First-principles data

Compound	Symmetry	Case	observed	Theory	Result
TiLi<sub>2</sub>SiO<sub>5</sub>	P4/nmm, no. 129	under biaxial strain of +0.75% in the (001) plane	-	PBEsol	lowest zone-center optical phonon frequency (negative if imaginary) -25.13 cm^-1; average ε<sub>∞</sub> 3.618; directionally averaged long-wavelength refractive index 1.902; birefringence n<sub>∥</sub> − n<sub>⊥</sub> relative to the optic axis -0.060
Pb2OSe	P-4m2	-	-	rev-vdW-DF2	E<sub>f</sub> -0.4 eV per atom
ZnPbSiS<sub>4</sub>	R3m, no. 160	under biaxial strain of -1% in the (0001) plane	-	PBE+D3(BJ)	DOS within ~0.2 eV of E<sub>F</sub> 0.241 states/eV per atom; elastic strain energy 1.790 meV per atom; average in-plane stress (σ<sub>xx</sub> + σ<sub>yy</sub>)/2 (tensile > 0) -1.236 GPa
WO<sub>2</sub>Br<sub>2</sub>	Pmma, no. 51	+1% uniaxial deformation along [100]	-	PBE0@PBE	computed direct gap E<sub>g</sub>,dir 2.505 eV
VTa<sub>3</sub>O<sub>10</sub>	Pm, no. 6	at 6 gigapascals	-	WC	direction-averaged hole mass m<sub>h</sub> (harmonic mean) 2.122 mₑ
MoSSe	P3m1	-	MoSSe (P3m1): a = 3.25 Å (film, 1 layer, 13 K, STM height profile)	PBE+D3(BJ)	unit-cell parameter a 3.211 Å; lattice parameter c 24.81 Å; ρ 6.206 g/cm^3; mean NN distance 2.454 Å
NbRuN<sub>2</sub>	P3m1, no. 156	at 6 gigapascals	-	PBE	unit-cell parameter a 3.254 Å; lattice parameter c 5.355 Å; ρ 7.506 g/cm^3; mean NN distance 1.975 Å; distance from nitrogen to the closest atom in its first coordination shell 1.898 Å; maximum distance from N to its first-shell neighbors 2.126 Å
Ga<sub>4</sub>TeSe<sub>3</sub>	P3m1, no. 156	under biaxial strain of +1% in the (0001) plane	-	r²SCAN+rVV10	direction-averaged hole mass m<sub>h</sub> (harmonic mean) 0.176 mₑ
SnGe<sub>4</sub>STe<sub>4</sub>	R3m, no. 160	under biaxial strain of +2.4% in the (0001) plane	-	rev-vdW-DF2	elastic strain energy 7.908 meV per atom; average in-plane stress (σ<sub>xx</sub> + σ<sub>yy</sub>)/2 (tensile > 0) 1.934 GPa
Al<sub>2</sub>LuLaO<sub>6</sub>	I-42m, no. 121	at 1.5 gigapascals	-	SevenNet-0 (machine-learned potential)	lowest zone-center optical phonon frequency (negative if imaginary) -136.6 cm^-1
ZrNb2IrSi4	Pm	-	-	PET-OMat-S (machine-learned potential)	cell volume per atom 16 Å³ per atom
Cu2In2Se3S	C2	-	-	PBE	E<sub>f</sub> -0.4 eV per atom